{"formula": "monoclinic SnWS₂Se₂", "sg": "Cm, monoclinic", "xc": "rVV10", "remark": "doubtful", "density of electronic states g(E) within roughly 0.2 eV on either side of the Fermi level [states/eV per atom]": 0.252}
{"formula": "Ge₂PBr", "case": "nanosheet", "xc": "GGA-PBE", "electron affinity [eV]": 4.34}
{"formula": "hexagonal vanadium disilicide", "case": "-1.6% uniaxial deformation along [112̄0]", "measured": "unstrained VSi2 (P6422): volume = 12.82 Å³/atom (diffraction)", "xc": "SevenNet-0 (machine-learned potential)", "volume [Å3/atom]": 12.7}
{"formula": "spinel MgRh₂O₄", "sg": "Fd3̄m, cubic", "case": "(111) biaxial strain, ε = -1%", "measured": "unstrained MgRh2O4 (Fd-3m): volume = 11.08 Å³/atom (diffraction)", "xc": "MACE-MPA-0 (machine-learned potential)", "volume [Å3/atom]": 11.5}